Calculated properties

[VASP (PBEsol)] Cu Σ5(210) GB with Y: interfacial work of separation = 2.85 J/m², E_seg = -1.62 eV per solute, E_seg of the least bound solute = -1.62 eV, GB expansion δz = 1.07 angstrom
[r²SCAN] CaLaCuSi₂ (Cmcm, orthorhombic): mass per unit volume = 4.41 g cm⁻³, ΔE vs. competing phases = 29 meV/atom, atomization energy per atom = 4.49 eV/atom, N(E_F) = 0.53 per eV per atom
[VASP (PBEsol with hybrid band edges)] CuAlO₂:Mg,Ag ([Mg] = 10^20.3 cm⁻³, [Ag] = 10^16 cm⁻³) grown at 1100 °C (anion share 0.2, Cu share 0.9): log10 of the p-type carrier density in 1/cm³ = 17.60, base-10 logarithm of the compensating charge per cubic centimeter = 16.29, chemical potential excess over saturation = 0.0332 eV
[our DFT code (r²SCAN)] sodium-doped SnO with a dopant concentration of 10^19.7 cm⁻³, grown at 400 °C and anion share 1: log10 of the p-type carrier density in 1/cm³ = 19.72, log10 of the solubility limit in cm⁻³ = 19.53, chemical potential excess over saturation = 0.0426 eV
[PBE] CsRhPtPb₂ (C2/m, monoclinic): calculated E_gap = 0.00 eV
[a calculation of Ce³⁺'s light (PBEsol ΔSCF and a learned potential's force constants)] YF₃ (P6₃/m, hexagonal): spectral width of each of the two Ce³⁺ luminescence bands at T = 300 K = 345 meV
[VASP (PBEsol, Makov-Payne)] Ge in strained Al₄₀Ga₆B₂N₄₈ (ε = −1.5%): depth of the (+/−) level = 0.0635 eV, correlation energy (U) = -0.0103 eV, Franck-Condon ionization energy = 1.22 eV
[r²SCAN] L10 PtZn (P4/mmm), (101) surface: surface energy γ = 1.47 J/m²
[r²SCAN] KSiBO₄ (P312, trigonal): ΔE_f = -2.70 eV/atom
[VASP (PBE)] Sn in Ag at 500 °C and +0.6 GPa (remark: positive pressure is hydrostatic tension): solute-vacancy binding energy E_b = 0.232 eV, impurity–vacancy exchange barrier = 0.435 eV, relaxation volume per solute atom = 5.20 Å3, log₁₀[D_solute/(cm² s⁻¹)] = -9.756
[r²SCAN+rVV10] BaCu2S2 (I4/mmm), (103) surface: surface energy γ = 0.63 J/m²
[r²SCAN+rVV10] Al₂TeO₆ (P4₂/mnm, tetragonal): E_ST (hole) = 0.02 eV, self-trapped hole (STH) level above E_v = 0.75 eV
[r²SCAN+rVV10] Li₃SrAlO₄ (P1, triclinic): net magnetization = 0.00 μB/atom
[PBE] RuB (P63/mmc), (10-11) surface: electron work function = 4.97 eV
[PBE] LaYSiCl (P3m1, trigonal): average volume per atom = 27.5 Å^3/atom
[HSE (33% exact exchange) defect energies in mass action] sodium-doped SnS with a dopant concentration of 10^18.56 cm⁻³, grown at 300 °C and anion share 1 (remark: an upper limit): base-10 logarithm of the compensating charge per cubic centimeter = 12
[HSE (33% exact exchange) defect energies in mass action] GaP, doped with 10^17 cm⁻³ Be, grown at 720 °C with anion share 0.3 and 10^−1 bar of hydrogen, annealed at 550 °C (remark: an upper limit): base-10 logarithm of the compensating charge per cubic centimeter = 12
[our DFT code (PBE)] Rh(111) with a surface layer of Pd₃Ag (T = 180 °C, strain = +2%): lowest energy of exchange with the subsurface layer = 0.68 eV, adsorption energy (ΔE_ads) for CO = -1.61 eV, M-CO stretch of top-site CO = 436 cm⁻¹, C–O stretching wavenumber of CO adsorbed at a top site = 2049 cm⁻¹
[r²SCAN] Ba4Ac2Al9H (C2), no spin: mass per unit volume = 4.82 g cm⁻³, atomization energy per atom = 3.47 eV/atom, N(E_F) = 0.331 per eV per atom
[VASP (PBEsol)] InP doped with silicon to a concentration of 1.2×10¹⁵ cm⁻³ at a strain of +0.52% (remark: the next with an even envelope): spacing to the next energy level = 22.4 meV
[r²SCAN] Co₂HfGe (Fm-3m, cubic): net magnetization = 0.50 μB/atom
[r²SCAN] SiO2: α-quartz with 1 Al, 1 C and 3 H added, and 2 Si removed, in charge state −1, structure c3168b: relative energy (starting structure = 0) = -0.43 eV
[HSE06] Ce₂ThO₆ (P-3m1, trigonal): calculated minimum direct energy gap = 3.58 eV
[our DFT code (LDA)] NbC on nitride planes Al·Al·Al·Al·Al·Al·Al·Al·Al·Al·Al·Al·Al on GaN at +0% strain, In in channel plane 5 (remark: planes in order from the GaN): sheet concentration N_s = 26.7 10¹²/cm², minimum nitride-plane buckling Δz_min = 0.54 angstrom, depth of the electron gas = 9.35 angstrom